Within r²SCAN, a (10-11) slab of Tm<sub>2</sub>Mn<sub>2</sub>Co<sub>15</sub> intermetallic (No. 166) (remark: on (10−11), next to Co, Mn and Tm) is found to have an energy of N2's fragments side by side in r2SCAN of -1.37 eV.
A dilute P solute in V8C7 (P4332) was studied in r²SCAN, where its heat of solution of P equals 1.80 eV, its heat of solution of P at saturation equals 2.50 eV and its change of volume by one atom of P equals 10.1 Å³.
Within r²SCAN+U, Ca6HgCdF16 (Fm-3m) (no spin) is found to have a density of 4.40 g/cm³.
YAu<sub>2</sub> intermetallic (No. 139) was studied in r²SCAN+rVV10, where its volume equals 21 Å³/atom.
Cs2Ag2ZrTe4 (C222) was studied in G0W0 from r²SCAN, where its calculated band gap by G0W0 equals 2.41 eV.
A (001) slab of barium iridium germanide BaIrGe<sub>3</sub> (No. 107) was studied in the study of adsorption in HSE06+D4 (starting from r²SCAN's structures), where its adsorption energy of C by HSE06+D4 equals 2.98 eV.
Pd<sub>6</sub>CuZn<sub>2</sub> intermetallic (No. 136) was studied in r²SCAN, where its formation energy equals -0.4 eV/atom.
spinel MnRh<sub>2</sub>O<sub>4</sub> was studied in r²SCAN+rVV10, where its formation energy equals -1.3 eV/atom.
Within r²SCAN, a (10-17) slab of PtAg<sub>6</sub> intermetallic (No. 166) is found to have a surface energy of 1.0 J/m2.
Within r²SCAN, a (110) slab of cubic VFeSb is found to have a work function of 4.5 eV.
Hg2GeSe4 (I-4) was studied in HSE06+D3, where its calculated least direct gap equals 1.29 eV, its calculated band gap with spin-orbit coupling equals 1.15 eV, its density equals 7.36 g/cm³ and its energy above competing phases equals -31 meV/atom. In experiments on it, the band gap is 1.17 eV (low-temperature tetragonal), the optical gap is 1.17 eV (at an unstated temperature, by diffuse reflectance) and the density is 7.223 g/cm³ (low-temperature tetragonal, 298 K, calculated from lattice parameters, X-ray).
Within r²SCAN, harmonic, tetrarooseveltite (bismuth arsenate) is found to have a lowest optical phonon at Γ (negative if imaginary) by r2SCAN of 77 cm⁻¹, a highest phonon at Γ without the LO shift by r2SCAN of 808 cm⁻¹, a lowest phonon among the waves that double the cell (negative if imaginary) by r2SCAN of 43 cm⁻¹, a most imaginary phonon (negative, or 0 if there is none) by r2SCAN of 0 cm⁻¹, a top of the phonon spectrum by r2SCAN of 861 cm⁻¹ and a mean phonon frequency by r2SCAN of 359 cm⁻¹.
A (103) slab of Ti<sub>5</sub>Cu<sub>3</sub> intermetallic (No. 123) was studied in r²SCAN, where its surface energy equals 2.1 J/m2.
Within HSE, the calcium copper zinc phosphide Ca<sub>2</sub>CuZn<sub>2</sub>P<sub>3</sub> (No. 194) is found to have a calculated band gap of 0.9 eV.
Within PBE0, Ba(C<sub>2</sub>H<sub>2</sub>O<sub>4</sub>)(C<sub>2</sub>O<sub>4</sub>)·2H<sub>2</sub>O (No. 15) is found to have a formation energy of -1.3 eV/atom.
Within r²SCAN+rVV10, Sc6O5 (C2/m) is found to have a volume of 12 Å³/atom.